First-principles data

Compound & Space group & Case & Method & Remark & Result & experiment \\
\hline
InAl₅P₃Sb₃ & P3m1 & - & HISS & - & calculated energy band gap 0.56 eV & - \\
K₂SnHfTe₃Se & Pm & - & r²SCAN & - & mean interatomic distance between selenium and its 6 nearest neighbouring atoms 3.177 Å; mean interatomic distance between tellurium and its 6 nearest neighbouring atoms 3.260 Å & - \\
AlBAs2 & P-4m2 & -0.5% biaxial strain in the (001) plane & HSE06 & - & calculated direct band gap 1.474 eV & - \\
CdEr₃N & Pm3̄m & - & MACE-MPA-0 (machine-learned potential) & - & ΔE_f -0.90 eV/atom & - \\
HfNbMoN₃ & P312 & - & PET-OMat-S (machine-learned potential) & - & lowest optical phonon frequency at Γ (imaginary shown as negative) 119.4 cm⁻¹ & - \\
Ti3Cu4 & I4/mmm & +1% biaxial strain in the (001) plane & GGA-PBEsol & - & mean atomic volume 13.6 A^3/atom & unstrained Ti3Cu4 (I4/mmm): volume 13.86 Å³/atom (diffraction) \\
Al3P2As & Imm2 & at 1 GPa & GFN1-xTB (tight binding) & - & mean atomic volume 21.1 A^3/atom & - \\
PtTe₅ & Cmmm & at 4.5 GPa & r²SCAN & - & average DOS within approximately ±0.2 eV of the Fermi level 0.337 states/eV per atom & - \\
D022 VNi₃ & - & -0.75% biaxial strain in the (001) plane & r2SCAN+rVV10 & - & mean atomic volume 10.7 A^3/atom & unstrained VNi3 (I4/mmm): volume 11.14 Å³/atom (diffraction) \\
K2SnNbO6 & Fm-3m & - & GGA-PBEsol & - & average DOS within approximately ±0.2 eV of the Fermi level 0.503 states/eV per atom; VRH shear modulus G 88.94 GPa; Young's modulus E in the Hill approximation 224.4 GPa; elastic modulus C11 324.8 GPa; elastic modulus C12 72.86 GPa; elastic modulus C44 70.25 GPa & - \\
BaPt₃Ni₂ & P6/mmm & - & HSE06 & - & average DOS within approximately ±0.2 eV of the Fermi level 0.617 states/eV per atom & - \\
Ti₅Al & Cmmm & - & LDA & - & calculated energy band gap 0.00 eV & - \\
RbBrF2 & R-3m & - & r2SCAN+D3(BJ) & - & mean atomic volume 26.5 A^3/atom & - \\
LiICl2 & R-3m & - & r²SCAN & doubtful: it relaxed to a cell whose proportions differ from the given one's by over 8% & ΔE_f -0.92 eV/atom & - \\
Al3Ga2Sb2As3 & Cm & -0.5% biaxial strain in the (001) plane & HISS & - & calculated direct band gap 1.933 eV; strain energy per atom 0.529 meV/atom; average in-plane stress (σ_xx + σ_yy)/2 (tensile > 0) -0.689 GPa & - \\
YRuAl₂ & Cmcm & - & GGA-PBEsol & - & Θ_D (elastic) 316.3 K & - \\
ordered AlSe₀.₅S₀.₅ & P2/m & - & revTPSS & doubtful: it includes the strain energy of another functional's geometry & ΔE_f -0.71 eV/atom & - \\
Lu3As2Bi & P-3m1 & - & rev-vdW-DF2 & - & calculated energy band gap 0.00 eV & - \\
ordered GeS₀.₂Se₀.₂Te₀.₆ & Cm & - & HSE06 & - & lowest optical phonon frequency at Γ (imaginary shown as negative) 39.97 cm⁻¹ & - \\
SnW2Se6 & C2/m & - & rVV10 & - & VRH shear modulus G 21.59 GPa; Young's modulus E in the Hill approximation 54.79 GPa; Hill-averaged Poisson ratio 0.269 & - \\
ordered In₀.₄Ga₀.₆P₀.₄As₀.₆ & Imm2 & -2% biaxial strain in the (001) plane & PET-MAD-S 1.6 (machine-learned potential) & without LO-TO splitting & highest Γ-point phonon frequency 357 cm⁻¹ & - \\
MgPd₂ & Fd3̄m & - & r²SCAN & - & ΔE_f -0.41 eV/atom & - \\
ScNi₄Ga & Cmmm & - & LDA & - & mean atomic volume 12.5 A^3/atom & - \\
Ba₂TiSnO₆ & Fm3̄m & at 1.5 GPa & GGA-PBEsol & without LO-TO splitting & highest Γ-point phonon frequency 762 cm⁻¹ & - \\
Ge₂SiN₄ & Imma & -2.25% biaxial strain in the (001) plane & HSE06 & - & calculated direct band gap 3.802 eV & - \\
Cr6AlGa2C3 & C2/m & - & GGA-PBEsol & - & net spin moment 0.33 μ_B/atom & - \\
Rb₃Sc₂AlSb₃H₃ & R3 & - & PET-OMat-S (machine-learned potential) & - & bulk modulus 21 GPa & - \\
AgAuInAlS₂Se₂ & C2 & - & LAK & doubtful & directionally averaged hole effective mass (harmonic mean) 1.286 mₑ & - \\
ordered BiSbSTe₀.₅Se₁.₅ & Cm & - & r2SCAN+D3(BJ) & - & ΔE_f -0.35 eV/atom & - \\
ordered Sn₀.₅Ge₀.₅Te & Pm & - & PET-MAD-S 1.6 (machine-learned potential) & - & max. Γ phonon freq. (computed cell) 139.2 cm⁻¹; alloy formation enthalpy from the R3m parent compounds GeTe and SnTe 18.96 meV/atom & - \\
ordered Mg₀.₅Zn₀.₅S₀.₅Se₀.₅ & Pmm2 & - & r²SCAN & - & longest Se–X distance (X = first-shell neighbor) 2.540 Å & - \\
AlB2-type MgB₂ & P6/mmm & - & PET-OMAD-S (machine-learned potential) & - & mean atomic volume 9.5 A^3/atom & volume 9.68 Å³/atom (diffraction) \\